Sr2Tl2NP [Pmmm] by GGA-PBEsol → formation energy -0.1 eV atom⁻¹
In2AlGaO6 [Cm], +0.75% biaxial strain in the (001) plane by GGA-PBEsol → cell parameter a 13.03 Å, b 3.226 Å, c lattice constant 5.944 Å, theoretical density 5.732 g/cm3, avg. NN distance r<sub>NN</sub> 1.876 Å, minimum first-shell distance around O 1.767 Å
Ca<sub>2</sub>TiCrO<sub>6</sub> [P4/mmm, tetragonal], at 8 GPa by GGA-PBEsol → average DOS within approximately ±0.2 eV of the Fermi level 0.288 states/eV per atom, spin polarisation near the Fermi level 93.50 %, highest spin moment of any atom 1.737 μ_B
alpha-NiS [P63/mmc], +1% uniaxial strain along [1-100] by SevenNet-l3i5 (machine-learned potential) → lowest zone-center optical phonon frequency (negative if imaginary) 89.24 1/cm
InAl<sub>3</sub>AsSb<sub>3</sub> [R3m, rhombohedral], lattice fixed to that of GaAl<sub>3</sub>AsSb<sub>3</sub> by GGA-PBE → avg. NN distance r<sub>NN</sub> 2.599 Å, average distance from the In site to its 4 nearest neighbors 2.752 Å
VS<sub>2</sub> (vanadium(IV) sulfide), 2D sheet, biaxial in-plane strain ε = +0.8% by GGA-PBEsol (remark: doubtful: a missing or small moment may come from starting with too little spin, or none) → average DOS within approximately ±0.2 eV of the Fermi level 0.781 states/eV per atom
GaAl2BP4 [Pm], +2% biaxial strain in the (001) plane by GFN1-xTB (tight binding) → elastic strain energy 5.634 meV per atom, direction-averaged in-plane stress σ<sub>ip</sub> (positive for tension) 2.303 GPa
Mn<sub>2</sub>AsPSe<sub>6</sub>, 2D sheet by HSE03 (remark: doubtful) → WF 5.3 eV
B1 argentous fluoride by RPBE → average volume per atom 17 Å^3/atom; vs measured: volume = 14.89 Å³/atom (diffraction)
Pb<sub>3</sub>CdS<sub>4</sub> [Pmmm, orthorhombic], biaxially strained by +1% in the (001) plane by r²SCAN → elastic strain energy 1.564 meV per atom, direction-averaged in-plane stress σ<sub>ip</sub> (positive for tension) 1.070 GPa
PbSnSe2 [R-3m] by LAK (remark: without LO-TO splitting) → highest phonon wavenumber at q = 0 (without LO–TO splitting) 138 1/cm
ZrSiC<sub>2</sub> [R3m, rhombohedral] by GGA-PBE → computed VBM–CBM gap 1.0 eV
Sr<sub>2</sub>TiZnO<sub>6</sub> [P4/mmm, tetragonal] by GGA-PBEsol → formation energy -2.4 eV atom⁻¹
LiBGeO4 [I-4] by GGA-PBE → static ε<sub>r</sub> 7; vs measured: static permittivity = 6.28 (polycrystal, 97% dense, Hakki-Coleman microwave resonator)
Ga<sub>3</sub>AsSb<sub>2</sub> [P3m1, trigonal], +2.4% [1-100] uniaxial strain by DFT-LDA → average DOS within approximately ±0.2 eV of the Fermi level 0.031 states/eV per atom, elastic strain energy 4.117 meV per atom, uniaxial tensile stress (negative in compression) 2.139 GPa
TaZn2 [Cmmm], +0.8% uniaxial strain along [001] by GGA-PBEsol → cell parameter a 3.734 Å, b 12.10 Å, c lattice constant 3.999 Å, theoretical density 11.46 g/cm3, avg. NN distance r<sub>NN</sub> 2.721 Å, minimum first-shell distance around Ta 2.727 Å
TaMo<sub>4</sub>CN<sub>4</sub> [P-6m2, hexagonal] by GGA-PBE → theoretical density 10.15 g/cm3, avg. NN distance r<sub>NN</sub> 2.189 Å, cell parameter a 2.899 Å, c lattice constant 14.22 Å, average distance from the Mo site to its 6 nearest neighbors 2.194 Å
MgFeClBr<sub>3</sub>, 2D sheet, +4% in-plane uniaxial strain perpendicular to the shortest lattice vector by WC → computed VBM–CBM gap 0.0 eV
tetragonal Sc2TiAlO6 [P4/mmm] by GGA-PBEsol → DOS at the Fermi level 0.345 states/eV per atom
SnSi<sub>3</sub> [R3m, rhombohedral] by GFN1-xTB (tight binding) → average volume per atom 24 Å^3/atom
Cd<sub>5</sub>ZnS<sub>3</sub>Se<sub>3</sub> [P3m1, trigonal], biaxially strained by -1% in the (0001) plane by PET-OMat-S (machine-learned potential) → elastic strain energy 1.390 meV per atom, direction-averaged in-plane stress σ<sub>ip</sub> (positive for tension) -0.836 GPa
Al<sub>2</sub>AsP [R3m, rhombohedral], (11-20)-plane biaxial strain: +1.5%, cell clamped out of plane by AM05 → computed min. direct gap 2.033 eV
WNbTe4, nanosheet, -1% biaxial strain in its plane by r²SCAN → average DOS within approximately ±0.2 eV of the Fermi level 0.287 states/eV per atom, elastic strain energy 2.950 meV per atom, mean normal membrane stress (tension positive) -1.222 N/m
K<sub>2</sub>TaNbO<sub>6</sub> [Pm, monoclinic] by DFT-LDA (remark: doubtful: it includes the strain energy of another functional's geometry) → formation energy -3.1 eV atom⁻¹